WMo5 [No. 164] by HSE06 → calculated band gap 0.00 eV
Rh [R-3m] by LAK → density of states within about 0.2 eV of the Fermi energy 1.500 states/eV per atom, ⟨v_F⟩ 4.060 10⁵ m/s
C4H12Cl2PtS2 [No. 14] by HSE06+D3 → average electron effective mass 1.28 m_0
36H-silicon carbide, +3% uniaxial strain along [0001] by EDIP (force field) → volume per atom 10.6 Å³ per atom; vs experiment: unstrained SiC (P3m1): volume = 10.33 Å³/atom (diffraction)
MgHgTe2 [No. 15] by MACE-MPA-0+D3(BJ) (machine-learned potential) → B_0 14 GPa
copper germanium selenide [No. 9] by PBEsol → volume per atom 21.2 Å³ per atom; vs experiment: volume = 21.48 Å³/atom (293 K, diffraction)
Ti2BN [Cmcm], +3% uniaxial strain along [010] by PBEsol → volume per atom 10.1 Å³ per atom
HfTiRhAu3 [No. 99] by v2-sregTM → optical reflectance for 589 nm light 50.29 %, real part of the complex refractive index at 589 nm 4.140, k (589 nm) 2.625, real part of the complex refractive index at 193 nm 1.439, k (193 nm) 2.366
selenium monosulfide [No. 1], +1% biaxial strain in the (001) plane by HSE06+D3 (remark: doubtful) → directionally averaged hole effective mass (harmonic mean) 0.825 m_0
RbFeO6I [No. 149] by BLYP → magnetization M 0.22 μB/atom
LaBiIn2O6 [No. 187] by PBEsol → ΔE_f -2.01 eV atom⁻¹
CaAuGa6 [P4/mmm], +3% biaxial strain in the (001) plane by PBEsol → volume per atom 20.0 Å³ per atom
InGa5P2As4 [Pm], +1.2% biaxial strain in the (001) plane by HSE06 → calculated band gap 1.19 eV
Ag2CoGeSe4 [No. 31] by HISS (remark: not the ground state) → largest single-site spin moment (m_max) 2.656 Bohr magnetons
S [P3221] by evGW@r2SCAN → calculated direct band gap 4.734 eV
Mo4AlGeC2 [No. 187] by PBEsol (remark: without LO-TO splitting) → highest-frequency Γ mode without LO–TO splitting 620 1/cm
chromium trioxide [No. 221] by r²SCAN (remark: not the ground state) → calculated band gap 0.00 eV; vs experiment: CrO3 (Ama2): optical gap = 2.0 eV
cinnabar-type mercury selenide, at 0.5 GPa by HSE06 → calculated direct band gap 1.422 eV; vs experiment: HgSe (F-43m) at ambient pressure: band gap = 0.0 eV (zero-gap material)
FeSb2O6 [No. 149] by MACE-MPA-0 (machine-learned potential) → total energy with respect to the P-31m configuration with 67% unlike-atom pairs 60.59 meV atom⁻¹
Zr3PbC [Cmcm], +1.6% biaxial strain in the (010) plane by MGGAC → calculated band gap 0.00 eV
zirconium oxysulfide [No. 129], on the lattice of UOS by PBEsol → G_Hill 48.68 GPa, polycrystalline Young's modulus (Hill) 122.6 GPa, C11 170.9 GPa, C12 68.12 GPa, C13 54.82 GPa
Mg2GdAg [No. 139] by HSEsol → density of states within about 0.4 eV of the Fermi energy 0.386 states/eV per atom, largest single-site spin moment (m_max) 7.370 Bohr magnetons
Cs2LiCrH6 [No. 164], spins alternating (0001) planes by vdW-DF2 (remark: doubtful: it includes the strain energy of another functional's geometry) → ΔE vs. ferromagnetic start -0.12 meV per Cr atom
C2N4O4S3 [No. 15] by HSE06+D3(BJ) → calculated direct band gap 2.640 eV
SnBi2Se2Te2 [No. 44] by GAM (remark: doubtful: it includes the strain energy of another functional's geometry) → ΔE_f -0.10 eV atom⁻¹
SbNiF6 [No. 148] by r²SCAN → cell length a 5.219 Å, unit-cell parameter c 14.03 Å, density 4.432 g/cc, average nearest-neighbor distance ⟨d_NN⟩ 1.994 Å, distance from nickel to the closest atom in its first coordination shell 1.989 Å, longest center-to-vertex distance in the Ni coordination polyhedron 1.989 Å
rhombohedral Lu6MoO12 [R-3] by MACE-MPA-0+D3(BJ) (machine-learned potential) → C44 74.51 GPa, VRH Poisson's ratio 0.316, polycrystalline P-wave velocity 5.133 km/s, S-wave velocity of the polycrystalline material 2.663 km/s, Debye characteristic temperature from elastic data 380.8 K
ZrGeSi4N8 [No. 82] by PBEsol (remark: without LO-TO splitting) → highest-frequency Γ mode without LO–TO splitting 934 1/cm
ScHfP2 [R-3m] by HSE06 (remark: doubtful: it includes the strain energy of another functional's geometry) → ΔE_f -1.57 eV atom⁻¹
Ti3Ag3Au [No. 38] by MACE-MPA-0 (machine-learned potential) (remark: without LO-TO splitting) → highest-frequency Γ mode without LO–TO splitting 260 1/cm
C5H6N2O4 [No. 2], +3% biaxial strain in the (010) plane by HSE06+D3 → calculated band gap 4.96 eV
Hf2TaTe6 [C2/m] by BEEF-vdW → volume per atom 31.6 Å³ per atom